compound	symmetry	case	theory	V/N [Å3/atom]	lab value
InAlSe$_{2}$	Cc	-	DFT (PBEsol)	25.8	-
Cd$_{5}$Se$_{3}$Te$_{2}$	Imm2	+1.6% (010) biaxial strain	PET-OMAD-S+D3(BJ) (machine-learned potential)	29.8	-
W$_{4}$Nb$_{3}$Mo	Cm	-	PET-MAD-S 1.6 (machine-learned potential)	16.7	-
Zr$_{4}$V$_{2}$C$_{3}$	P31m	-	DFT (PBEsol)	14.6	-
Ti$_{2}$MnIr$_{2}$CuGa$_{2}$	P$\bar{4}$m2	-	HISS	13.5	-
Mo$_{3}$PtGeSi$_{3}$	P4mm	-	DFT (r2SCAN)	14.2	-
In$_{3}$AlAsSb$_{3}$	Pm	-	MACE-MPA-0 (machine-learned potential)	32.8	-
ZnIn2Se4	P-42m	-2% biaxial strain in the (001) plane	r²SCAN+D4	26.5	unstrained ZnIn2Se4 (I-4): volume 26.60 Å³/atom (diffraction)
InGa$_{4}$BAs$_{6}$	P3m1	-	DFT (r2SCAN)	22.2	-
ZrTiZn$_{4}$	F$\bar{4}$3m	+0.75% (001) biaxial strain	DFT (r2SCAN)	15.9	-
Sr$_{2}$Si$_{2}$AsP$_{3}$	C2	-	hybrid DFT (HSE06)	23.5	-
Ag$_{2}$CuAl$_{3}$	Cmmm	-	DFT (r2SCAN)	15.4	-
CaInP	P3m1	-	DFT (r2SCAN)	26.0	-
Ba$_{3}$SrHf$_{2}$S$_{8}$	C2	-	r²SCAN+SOC	30.3	-
delafossite AgInO$_{2}$	-	+2% strain applied along the [11$\bar{2}$0] axis	MACE-MPA-0 (machine-learned potential)	15.7	unstrained AgInO2 (R-3m): volume 14.63 Å³/atom (diffraction)
Cu$_{8}$Se$_{3}$O	F$\bar{4}$3m	-	MACE-MPA-0+D3(BJ) (machine-learned potential)	20.1	-
VRh	Cmmm	+3% (100) biaxial strain	DFT (PBEsol)	13.5	unstrained VRh (P4/mmm): volume 13.58 Å³/atom (diffraction)
Cr$_{2}$Ni	Fmmm	-	r²SCAN+rVV10	10.9	-
MgMnCo$_{4}$Au$_{2}$N$_{2}$	I4/mmm	-	DFT (PBEsol)	11.4	-
CuPt-ordered Ga$_{2}$AsSb	-	-	DFT (LDA)	24.8	-
TiV$_{3}$NiZn	I4/mmm	-	SevenNet-l3i5 (machine-learned potential)	13.7	-
Ta$_{2}$Nb$_{7}$	C2/m	-2% (100) biaxial strain	hybrid DFT (HSE06)	17.7	-
Y3Ni2CuAl3	P-62m	-	DFT (PBEsol)	17.9	-
TiVC$_{2}$	R$\bar{3}$m	-	MACE-MPA-0 (machine-learned potential)	9.5	-